DFT results

| crystal | symmetry | theory | computed Eg [eV] | expt. |
|---|---|---|---|---|
| triclinic Bi₄O₇ | P1̄ | hybrid DFT (HSE06) | 2.39 | band gap 1.82 eV (powder, UV-vis diffuse reflectance) |
| orthorhombic CdBeTe₂ | Pmc2₁ | r2SCAN+rVV10 | 1.89 | - |